{"compound": "GaIn4SbAs4", "space_group": "Imm2", "method": "GGA-PBEsol", "crystal density [g/cm^3]": 5.583, "mean nearest-neighbor separation [Å]": 2.583, "lattice parameter along the a axis [Å]": 4.322, "unit cell dimension b [Å]": 21.48, "unit-cell edge length c [Å]": 6.091, "average nearest-neighbor distance around Sb (CN = 4) [Å]": 2.723}
{"compound": "Ga2AlB3N3P3", "space_group": "P31m", "method": "GGA-PBE", "crystal density [g/cm^3]": 3.885, "mean nearest-neighbor separation [Å]": 1.783, "lattice parameter along the a axis [Å]": 5.535, "unit-cell edge length c [Å]": 5.377, "average nearest-neighbor distance around Al (CN = 3) [Å]": 1.905, "average nearest-neighbor distance around Ga (CN = 3) [Å]": 1.992}
{"compound": "PdCuSi2Ge2", "space_group": "R3m", "method": "GGA-PBE", "crystal density [g/cm^3]": 6.068, "mean nearest-neighbor separation [Å]": 2.506, "lattice parameter along the a axis [Å]": 4.223, "unit-cell edge length c [Å]": 19.74, "average nearest-neighbor distance around Si (CN = 4) [Å]": 2.547, "average nearest-neighbor distance around Ge (CN = 4) [Å]": 2.549}
{"compound": "GaAl3Ag4Se4Te4", "space_group": "C2", "method": "GGA-PBEsol", "crystal density [g/cm^3]": 5.429, "mean nearest-neighbor separation [Å]": 2.526, "lattice parameter along the a axis [Å]": 8.642, "unit cell dimension b [Å]": 11.53, "unit-cell edge length c [Å]": 8.649, "interaxial angle β in the conventional cell [degrees]": 91.36}
{"compound": "TiSrTe3", "space_group": "P63/mmc", "method": "GGA-PBE", "crystal density [g/cm^3]": 5.526, "mean nearest-neighbor separation [Å]": 2.975, "lattice parameter along the a axis [Å]": 7.595, "unit-cell edge length c [Å]": 6.235, "average nearest-neighbor distance around Sr (CN = 12) [Å]": 3.774}
{"compound": "Au2SiPSb", "space_group": "Amm2", "method": "GGA-PBEsol", "crystal density [g/cm^3]": 9.003, "mean nearest-neighbor separation [Å]": 2.417, "lattice parameter along the a axis [Å]": 10.25, "unit cell dimension b [Å]": 3.534, "unit-cell edge length c [Å]": 11.71, "average Si nearest-neighbor distance [Å]": 2.355}
{"compound": "Al6WO12", "space_group": "R-3", "method": "GGA-PBE", "crystal density [g/cm^3]": 5.040, "mean nearest-neighbor separation [Å]": 1.884, "lattice parameter along the a axis [Å]": 8.689, "unit-cell edge length c [Å]": 8.128, "average nearest-neighbor distance around Al (CN = 6) [Å]": 1.955}
{"compound": "ordered BaI1.25Cl0.75", "space_group": "Pm", "method": "LDA", "crystal density [g/cm^3]": 5.144, "mean nearest-neighbor separation [Å]": 3.185, "lattice parameter along the a axis [Å]": 8.379, "unit cell dimension b [Å]": 4.952, "unit-cell edge length c [Å]": 10.11, "interaxial angle β in the conventional cell [degrees]": 96.80}
{"compound": "PtZn2Ni3", "space_group": "C2/m", "method": "GGA-PBE", "crystal density [g/cm^3]": 11.03, "mean nearest-neighbor separation [Å]": 2.565, "lattice parameter along the a axis [Å]": 7.982, "unit cell dimension b [Å]": 3.772, "unit-cell edge length c [Å]": 5.185, "interaxial angle β in the conventional cell [degrees]": 104.5}
{"compound": "Sn2Au7RbCs3", "space_group": "R3m", "method": "r²SCAN", "crystal density [g/cm^3]": 8.552, "mean nearest-neighbor separation [Å]": 2.967, "lattice parameter along the a axis [Å]": 6.921, "unit-cell edge length c [Å]": 29.49, "average nearest-neighbor distance around Cs (CN = 17) [Å]": 3.952, "average nearest-neighbor distance around Rb (CN = 17) [Å]": 4.005}
{"compound": "ordered Cs0.25K0.25Na0.5", "space_group": "P4/mmm", "method": "GGA-PBEsol", "crystal density [g/cm^3]": 1.535, "mean nearest-neighbor separation [Å]": 4.148, "lattice parameter along the a axis [Å]": 4.878, "unit-cell edge length c [Å]": 9.907, "average nearest-neighbor distance around K (CN = 8) [Å]": 4.039, "average nearest-neighbor distance around Na (CN = 8) [Å]": 4.223}
{"compound": "ordered Sn0.875Ge0.125", "space_group": "P-43m", "method": "GGA-PBE", "crystal density [g/cm^3]": 5.346, "mean nearest-neighbor separation [Å]": 2.789, "lattice parameter along the a axis [Å]": 6.547, "average nearest-neighbor distance around Ge (CN = 4) [Å]": 2.741, "average nearest-neighbor distance around Sn (CN = 4) [Å]": 2.850}
{"compound": "Co12Ir3Pd", "space_group": "P-6m2", "method": "GGA-PBEsol", "crystal density [g/cm^3]": 12.45, "mean nearest-neighbor separation [Å]": 2.458, "lattice parameter along the a axis [Å]": 5.151, "unit-cell edge length c [Å]": 8.074, "average nearest-neighbor distance around Ir (CN = 12) [Å]": 2.579, "average nearest-neighbor distance around Pd (CN = 12) [Å]": 2.590}
{"compound": "Pt5La", "space_group": "P6/mmm", "lab value": "a = 5.393, c = 4.388 Å (diffraction)", "method": "r²SCAN", "crystal density [g/cm^3]": 16.50, "mean nearest-neighbor separation [Å]": 2.774, "lattice parameter along the a axis [Å]": 5.421, "unit-cell edge length c [Å]": 4.406, "average nearest-neighbor distance around Pt (CN = 6) [Å]": 2.704}
{"compound": "Ta4Rb3KO12", "space_group": "Cm", "method": "GGA-PBEsol", "crystal density [g/cm^3]": 6.157, "mean nearest-neighbor separation [Å]": 2.079, "lattice parameter along the a axis [Å]": 9.620, "unit cell dimension b [Å]": 8.486, "unit-cell edge length c [Å]": 8.038, "interaxial angle β in the conventional cell [degrees]": 95.32}
{"compound": "InAgRb2Cl6 double perovskite", "method": "GGA-PBE", "crystal density [g/cm^3]": 3.433, "mean nearest-neighbor separation [Å]": 2.807, "lattice parameter along the a axis [Å]": 10.55, "average nearest-neighbor distance around Rb (CN = 12) [Å]": 3.730}
{"compound": "ordered AlP0.5As0.5", "space_group": "Pm", "method": "GGA-PBEsol", "crystal density [g/cm^3]": 3.071, "mean nearest-neighbor separation [Å]": 2.396, "lattice parameter along the a axis [Å]": 6.820, "unit cell dimension b [Å]": 3.942, "unit-cell edge length c [Å]": 9.648, "interaxial angle β in the conventional cell [degrees]": 90.04}
{"compound": "Si2SbAs3O14", "space_group": "P3", "method": "r²SCAN", "crystal density [g/cm^3]": 3.903, "mean nearest-neighbor separation [Å]": 1.716, "lattice parameter along the a axis [Å]": 4.897, "unit-cell edge length c [Å]": 12.84, "average nearest-neighbor distance around Sb (CN = 4) [Å]": 1.864, "average nearest-neighbor distance around As (CN = 4) [Å]": 1.690}
{"compound": "Ge2SeS", "space_group": "Pm", "method": "rev-vdW-DF2", "crystal density [g/cm^3]": 4.821, "mean nearest-neighbor separation [Å]": 2.558, "average nearest-neighbor distance around Se (CN = 3) [Å]": 2.696, "average nearest-neighbor distance around S (CN = 3) [Å]": 2.535}
{"compound": "TiTa2NbO8", "space_group": "C2/m", "method": "GGA-PBE", "crystal density [g/cm^3]": 7.426, "mean nearest-neighbor separation [Å]": 2.033, "lattice parameter along the a axis [Å]": 9.735, "unit cell dimension b [Å]": 5.960, "unit-cell edge length c [Å]": 4.861, "interaxial angle β in the conventional cell [degrees]": 90.61}
{"compound": "ScAl2In3N6", "space_group": "Cm", "method": "GGA-PBEsol", "crystal density [g/cm^3]": 5.425, "mean nearest-neighbor separation [Å]": 1.980, "lattice parameter along the a axis [Å]": 5.828, "unit cell dimension b [Å]": 10.12, "unit-cell edge length c [Å]": 5.810, "interaxial angle β in the conventional cell [degrees]": 109.5}
{"compound": "SnHfSe4", "space_group": "P2/m", "method": "PBE+D3(BJ)", "crystal density [g/cm^3]": 6.739, "mean nearest-neighbor separation [Å]": 2.689, "average nearest-neighbor distance around Sn (CN = 6) [Å]": 2.736, "average nearest-neighbor distance around Hf (CN = 6) [Å]": 2.683}
{"compound": "SnPBr", "space_group": "Cm", "method": "GGA-PBEsol", "crystal density [g/cm^3]": 4.610, "mean nearest-neighbor separation [Å]": 2.617, "lattice parameter along the a axis [Å]": 13.13, "unit cell dimension b [Å]": 7.482, "unit-cell edge length c [Å]": 8.361, "interaxial angle β in the conventional cell [degrees]": 126.3}
{"compound": "Re2Ta3Sc", "space_group": "Imm2", "method": "GGA-PBE", "crystal density [g/cm^3]": 14.60, "mean nearest-neighbor separation [Å]": 2.799, "lattice parameter along the a axis [Å]": 5.290, "unit cell dimension b [Å]": 5.506, "unit-cell edge length c [Å]": 7.501, "average nearest-neighbor distance around Ta (CN = 6) [Å]": 2.835}
{"compound": "NbMo2VO8", "space_group": "Cmm2", "method": "GGA-PBE", "crystal density [g/cm^3]": 5.797, "mean nearest-neighbor separation [Å]": 1.964, "lattice parameter along the a axis [Å]": 6.813, "unit cell dimension b [Å]": 6.833, "unit-cell edge length c [Å]": 5.706, "average nearest-neighbor distance around Mo (CN = 6) [Å]": 2.007}
{"compound": "Cd2Pb2SeS3", "space_group": "I4/mmm", "method": "LDA", "crystal density [g/cm^3]": 7.462, "mean nearest-neighbor separation [Å]": 2.806, "lattice parameter along the a axis [Å]": 5.647, "unit-cell edge length c [Å]": 11.37, "average nearest-neighbor distance around S (CN = 6) [Å]": 2.823, "average nearest-neighbor distance around Se (CN = 6) [Å]": 2.852}
{"compound": "ordered Ti0.75Zr0.25O2", "space_group": "Amm2", "method": "GGA-PBEsol", "crystal density [g/cm^3]": 4.667, "mean nearest-neighbor separation [Å]": 1.886, "lattice parameter along the a axis [Å]": 3.692, "unit cell dimension b [Å]": 6.323, "unit-cell edge length c [Å]": 11.06, "average nearest-neighbor distance around Ti (CN = 8) [Å]": 2.239}
{"compound": "Re2AgNaO8", "space_group": "I-4", "method": "GGA-PBEsol", "crystal density [g/cm^3]": 6.404, "mean nearest-neighbor separation [Å]": 1.874, "lattice parameter along the a axis [Å]": 5.355, "unit-cell edge length c [Å]": 11.42, "average nearest-neighbor distance around Ag (CN = 8) [Å]": 2.530, "average nearest-neighbor distance around Na (CN = 8) [Å]": 2.539}
{"compound": "CsGeBr2Cl", "space_group": "Cm", "method": "r²SCAN", "crystal density [g/cm^3]": 3.798, "mean nearest-neighbor separation [Å]": 2.743, "lattice parameter along the a axis [Å]": 8.081, "unit cell dimension b [Å]": 7.915, "unit-cell edge length c [Å]": 5.480, "interaxial angle β in the conventional cell [degrees]": 91.19}
{"compound": "GaScF6", "space_group": "R-3", "method": "GGA-PBE", "crystal density [g/cm^3]": 3.240, "mean nearest-neighbor separation [Å]": 1.946, "lattice parameter along the a axis [Å]": 5.439, "average nearest-neighbor distance around Sc (CN = 6) [Å]": 2.029}
{"compound": "SrAu5", "space_group": "P6/mmm", "lab value": "a = 5.627, c = 4.616 Å (diffraction)", "method": "GGA-PBE", "crystal density [g/cm^3]": 13.57, "mean nearest-neighbor separation [Å]": 2.924, "lattice parameter along the a axis [Å]": 5.693, "unit-cell edge length c [Å]": 4.677, "average nearest-neighbor distance around Au (CN = 6) [Å]": 2.853}
{"compound": "Al4PSb2As", "space_group": "Cm", "method": "GGA-PBE", "crystal density [g/cm^3]": 3.666, "mean nearest-neighbor separation [Å]": 2.498, "lattice parameter along the a axis [Å]": 13.85, "unit cell dimension b [Å]": 4.187, "unit-cell edge length c [Å]": 7.257, "interaxial angle β in the conventional cell [degrees]": 100.1}